Simulation summary

CePd2Ge2 (space group I4/mmm) | DFT (PBEsol) | unit-cell edge length a: 4.239 Å | lattice parameter c: 10.15 Å [measured: a = 4.337, c = 10.051 Å (ThCr2Si2-type tetragonal, powder XRD)]
Rh7In (space group Fm-3m), Cd substituting for In, 1 in 4 | r2SCAN meta-GGA | unit-cell edge length a: 7.710 Å | avg. dopant–NN distance (12 neighbors): 2.728 Å | atomic volume change ΔΩ/Ω0: -0.118 %